Q: What does PBE give for HfTiO4 [P-421m]?
A: The lattice constant a is 4.755 Å, the lattice constant c is 6.201 Å, the density is 6.877 g/cm³, the mean distance to the nearest neighbour is 1.986 Å, the shortest distance from O to its first shell of neighbours is 1.950 Å and the longest distance from O to its first shell of neighbours is 2.092 Å.
As measured, HfTiO4 (Pbcn) has a density of 7.21 g/cm³.

Task: estimate the PBE result for MnCoPtNi5 [Pmmm] (-0.5% biaxial strain in the (001) plane).
Answer: density of states within about 0.2 eV of the Fermi level 1.253 states/eV per atom, spin polarisation near the Fermi level -47.60 %, largest spin moment on one atom 3.329 μB, energy relative to the unstrained cell 0.656 meV/atom and mean in-plane stress, positive in tension -1.762 GPa

Q: What does r2SCAN give for Sc2Zn2CdO6 [R3m]?
A: The electron effective mass is 0.42 m_e.

Task: estimate the rVV10 result for Ga2AlAu3S3Se3 [Cm].
Answer: volume 23.3 Å³/atom

Q: What does PBE give for VSnS3Se [P3m1] (remark: doubtful: the average over energy may be far from the value at the Fermi level itself, and can even change the other way)?
A: The density of states within about 0.2 eV of the Fermi level is 0.267 states/eV per atom.

Q: What does SevenNet-0+D3(BJ) (machine-learned potential) give for Hf3S4Se2 [Cm] (+1% biaxial strain parallel to (010), zero out-of-plane strain)?
A: The energy relative to the unstrained cell is 1.358 meV/atom and the mean in-plane stress, positive in tension is 0.938 GPa.

Q: What does PBEsol give for YMn6Sn6 (Y166) [P6/mmm]?
A: The magnetic moment is 0.95 μB/atom.

Q: What does MACE-MPA-0 (machine-learned potential) give for TiZr2Pb3O9 [Pm]?
A: The volume is 14.7 Å³/atom.

Q: What does PBE give for GaAl3P4 [P-43m]?
A: The lattice constant a is 5.506 Å, the density is 2.731 g/cm³ and the mean distance to the nearest neighbour is 2.383 Å.

Q: What does PBEsol give for PbHgAsBr [R3m] (on the lattice of CdHgAsBr)?
A: The theoretical band gap is 0.00 eV.

Q: What does LDA give for SiC [Pmm2] (+3% biaxial strain in the (100) plane)?
A: The density of states within about 0.4 eV of the Fermi level is 0.149 states/eV per atom.

Task: estimate the PBE result for TiSiC2 [P3m1] (biaxial ε∥ = +2.4%, (0001) plane).
Answer: hole mass (harmonic mean over directions) 0.382 m_e, energy relative to the unstrained cell 12.18 meV/atom and mean in-plane stress, positive in tension 6.754 GPa

Task: estimate the PET-OMAD-S (machine-learned potential) result for NaHZnSiO4 [P212121] (biaxial ε∥ = +2.25%, (100) plane).
Answer: volume 11.9 Å³/atom

Task: estimate the PET-OMat-S (machine-learned potential) result for Pd2GeSi [P21] (biaxial ε∥ = +2.4%, (001) plane).
Answer: volume 15.6 Å³/atom

Task: estimate the LDA result for NbMo2WSe8 [Pmm2].
Answer: density of states within about 0.4 eV of the Fermi level 0.337 states/eV per atom

Q: What does HSE03 give for VInSr2O6 [P4/mmm]?
A: The theoretical band gap is 0.00 eV.

Q: What does PBE give for Al3Co [P4/mmm]?
A: The lattice constant a is 2.754 Å, the lattice constant c is 7.480 Å, the density is 4.094 g/cm³, the mean distance to the nearest neighbour is 2.545 Å, the shortest distance from Co to its first shell of neighbours is 2.476 Å and the longest distance from Co to its first shell of neighbours is 2.754 Å.

Q: What does PET-MAD-S 1.6 (machine-learned potential) give for Pb8SeTe7 [C2/m] (remark: without LO-TO splitting)?
A: The highest zone-center phonon is 124 cm-1.

Task: estimate the PBEsol result for Ga3P2As [Imm2].
Answer: density 4.580 g/cm³, mean distance to the nearest neighbour 2.368 Å, lattice constant a 3.899 Å, lattice constant b 11.69 Å, lattice constant c 5.506 Å and mean distance from the Ga site to its 4 nearest neighbours 2.387 Å

Q: What does PBEsol give for Zr3HfS8 [Pmm2]?
A: The volume is 19.9 Å³/atom.

Task: estimate the MACE-MPA-0 (machine-learned potential) result for NiCoMn2Sb2 [R3m] (biaxial ε∥ = +1.6%, (11-20) plane).
Answer: volume 17.4 Å³/atom

Q: What does vdW-DF-cx give for 1T-hafnium diselenide [P-3m1] (under an applied pressure of 1 GPa)?
A: The volume is 23.7 Å³/atom.

Q: What does r2SCAN give for ZrSiO4 [F-43m] (-1.5% biaxial strain in the (110) plane, other dimensions held) (remark: without LO-TO splitting)?
A: The highest zone-center phonon is 1114 cm-1.
When unstrained ZrSiO4 (zircon, tetragonal, I41/amd) is measured, the highest zone-centre phonon is 1008 cm⁻¹ (Raman spectroscopy).

Q: What does PBE+D3(BJ) give for HfSTe [R3m]?
A: The density is 7.385 g/cm³, the mean distance to the nearest neighbour is 2.660 Å, the lattice constant a is 3.661 Å, the lattice constant c is 19.65 Å and the mean distance from the Hf site to its 6 nearest neighbours is 2.723 Å.

Task: estimate the PBE result for Cd5S2Se2Te [I-4m2] (remark: doubtful).
Answer: hole mass (harmonic mean over directions) 0.177 m_e

Q: What does PBE give for CdSiO3 (cadmium metasilicate) [R-3c] (using the MgSiO3 cell parameters)?
A: The mean distance to the nearest neighbour is 1.853 Å and the mean distance from the Cd site to its 6 nearest neighbours is 2.348 Å.

Task: estimate the r2SCAN result for Cu6Sb3As [R-3m].
Answer: density 6.846 g/cm³, mean distance to the nearest neighbour 2.439 Å, lattice constant a 8.316 Å, lattice constant c 9.981 Å and mean distance from the Cu site to its 8 nearest neighbours 2.728 Å

Q: What does r2SCAN give for Al3LuO6 [R3] (remark: without LO-TO splitting)?
A: The highest zone-center phonon is 752 cm-1.

Task: estimate the PBE0@PBE result for Al2GaF9 [P4/mmm].
Answer: theoretical band gap 8.25 eV

Task: estimate the rev-vdW-DF2 result for Ga6SbBi5 [Cm] (-3% strain applied along the [010] axis) (remark: doubtful).
Answer: density of states within about 0.4 eV of the Fermi level 0.106 states/eV per atom

Q: What does PET-MAD-S 1.6 (machine-learned potential) give for In2TeSe [P4/mmm] (remark: without LO-TO splitting)?
A: The highest zone-center phonon is 98 cm-1.

Task: estimate the PBEsol result for Sc2PCl3 [P4/mmm] (+1.5% uniaxial strain along [110]).
Answer: mean transverse strain -0.331 %